First-principles data

EAM (force field) run on titanium aluminide (TiAl) (P-6m2, hexagonal), +0.8% biaxial strain parallel to (11-20) (remark: without LO-TO splitting) finished: maximum zone-center phonon frequency (no LO-TO splitting) = 269 cm⁻¹
HSE06 hybrid DFT run on zinc oxide (ZnO), isolated sheet finished: conduction band minimum below the vacuum level = 3.20 eV
PET-MAD-S 1.6 (machine-learned potential) run on HfNbSi2C4 (P3m1, trigonal), uniaxially strained by +1.5% along [0001] finished: cell volume per atom = 12.8 Å³ per atom
DFT (PBE) run on MgHgS2 (P-4m2, tetragonal), -1.2% biaxial strain parallel to (001) finished: calculated smallest valence-to-conduction band gap at the same k-point = 1.072 eV
GW (G0W0@PBE) run on Mg2ZnO3 (P-3m1, trigonal) finished: calculated smallest valence-to-conduction band gap at the same k-point = 4.962 eV
DFT (PBEsol) run on zirconium nitride (ZrN) (P6_3/mmc, hexagonal) finished: cell volume per atom = 11.8 Å³ per atom [observed: ZrN (Fm-3m): volume = 11.99 Å³/atom (diffraction)]
DFT (PBE) run on Mo2S3Se, isolated sheet (remark: doubtful) finished: IP = 5.55 eV
DFT (PBE) run on CuSnP2 (I-42d, tetragonal) finished: DOS within ~0.2 eV of E_F = 0.527 states/eV per atom, isotropic shear modulus μ (Hill approximation) = 20.10 GPa, isotropic Young's modulus in the Voigt–Reuss–Hill (VRH) scheme = 55.06 GPa, elastic tensor component C11 = 83.60 GPa, elastic tensor component C12 = 65.97 GPa, elastic tensor component C13 = 60.59 GPa
DFT (PBEsol) run on Hf2TiNbN4 (Cmmm, orthorhombic), +0.5% biaxial strain parallel to (001) finished: calculated bandgap energy = 0.00 eV
DFT (PBE) run on Tl6Sb5Bi (P-4m2, tetragonal) finished: length of lattice vector a = 4.833 Å, lattice parameter c = 20.48 Å, mass density = 7.096 g/cm^3, ⟨d_NN⟩ = 2.952 Å, shortest Tl–neighbor distance in the first coordination shell = 2.945 Å, longest Tl–X distance (X = first-shell neighbor) = 3.012 Å
DFT (PBE) run on Heusler MnPd2Sb (Fm-3m, cubic) finished: DOS within ~0.4 eV of E_F = 0.452 states/eV per atom, spin polarization around the Fermi energy = -10.41 %, largest on-site spin moment = 4.044 μ_B [observed: ordered moment = 4.4 μB (for Mn, magnetic and neutron diffraction study)]
DFT (PBE) run on Cu4InAu3Sn4 (P4mm, tetragonal) finished: heat of formation = -0.06 eV/atom